DFT results

Task: estimate the BEEF-vdW result for RuPt4NiAl4 (Amm2).
Answer: cell volume per atom 15.2 Å³ per atom

Q: What does PET-OMAD-S (machine-learned potential) give for the La-Cu-Sn compound La2CuSn6 (#38) (under biaxial strain of +1% in the (001) plane)?
A: The cell volume per atom is 26.5 Å³ per atom.

Task: estimate the TM result for Cd5S4Se (#87) (uniaxial [001] strain of +1%).
Answer: cell volume per atom 20.6 Å³ per atom

Q: What does MACE-MPA-0 (machine-learned potential) give for the Pd-Pt-Fe compound Pd3Pt2Fe3 (#166) (remark: not the ground state)?
A: The cell volume per atom is 14.6 Å³ per atom.

Task: estimate the r2SCAN-L result for ZrNbC (zirconium niobium carbide) (#164) (under 5 GPa).
Answer: cell volume per atom 15.2 Å³ per atom

Task: estimate the r²SCAN result for 211 MAX phase Ta2AlC.
Answer: cell volume per atom 14.3 Å³ per atom

Q: What does optPBE-vdW give for TiCrMo2C2N2 (#164)?
A: The cell volume per atom is 9.9 Å³ per atom.

Task: estimate the r2SCAN+D3(BJ) result for V2Zr2Se7Te (#6).
Answer: cell volume per atom 23.5 Å³ per atom

Q: What does GGA-PBEsol give for Fe4IrAl5 (P4/mmm)?
A: The cell volume per atom is 11.9 Å³ per atom.

Task: estimate the HSE12s result for the Nb-V-W compound Nb2VW (#123).
Answer: cell volume per atom 16.1 Å³ per atom

Task: estimate the GGA-PBEsol result for Al3PBi2 (P4/mmm).
Answer: cell volume per atom 21.1 Å³ per atom

Task: estimate the GGA-PBEsol result for alpha-Ta2C (P-3m1) (-3% biaxial strain in the (10-10) plane).
Answer: cell volume per atom 13.1 Å³ per atom
When unstrained Ta2C (P-3m1) is measured, the volume is 13.77 Å³/atom (293 K, diffraction).

Q: What does GGA-PBEsol give for KScNb2O6 (potassium scandium niobium oxide) (#121)?
A: The cell volume per atom is 12.0 Å³ per atom.

Task: estimate the HSE06 result for Ba2SrCaTe4 (barium strontium calcium telluride) (#10).
Answer: cell volume per atom 39.2 Å³ per atom

Q: What does r2SCAN+SOC give for MoV2N (P4/nmm)?
A: The cell volume per atom is 11.6 Å³ per atom.

Task: estimate the HSE06+D3 result for MgV2O2F8 (C2/m) (+2% biaxial strain in the (001) plane).
Answer: cell volume per atom 14.6 Å³ per atom

Task: estimate the rVV10 result for C6H16Al2Cl4N2 (#2).
Answer: cell volume per atom 11.1 Å³ per atom

Task: estimate the GGA-PBEsol result for Au2Ga2S3Te (#5).
Answer: cell volume per atom 22.8 Å³ per atom

Q: What does PET-MAD-S 1.6 (machine-learned potential) give for BaZnO2 (barium zincate) (#152) (under biaxial strain of -0.8% in the (10-10) plane)?
A: The cell volume per atom is 16.7 Å³ per atom.
In the lab, unstrained BaZnO2 (P3121) shows a volume of 17.00 Å³/atom (diffraction).

Task: estimate the r²SCAN result for the Ta-Nb-Ru compound Ta3Nb4Ru6 (#166).
Answer: cell volume per atom 16.2 Å³ per atom

Q: What does r²SCAN give for the Cr-Ir compound Cr8Ir (#139) (uniaxial [001] strain of +1.5%)?
A: The cell volume per atom is 11.7 Å³ per atom.

Task: estimate the GGA-PBEsol result for MgAgCl3 (magnesium silver chloride) (#148).
Answer: cell volume per atom 21.5 Å³ per atom

Task: estimate the MACE-MPA-0 (machine-learned potential) result for SrSnSe2 (P4/mmm).
Answer: cell volume per atom 29.5 Å³ per atom

Task: estimate the r2SCAN+D3(BJ) result for C14H4S12 (#2).
Answer: cell volume per atom 15.1 Å³ per atom
Measurements on it find a volume of 15.67 Å³/atom (292 K, diffraction).